DFT results

| Compound | Method | Remark | Top optical phonon [cm-1] | measured |
|---|---|---|---|---|
| tetragonal CdCu2GeSe4 | GAM | without LO-TO splitting | 238 | CdCu2GeSe4 (Pmn21): highest zone-centre phonon 277 cm⁻¹ (powder, 295 K, micro-Raman) |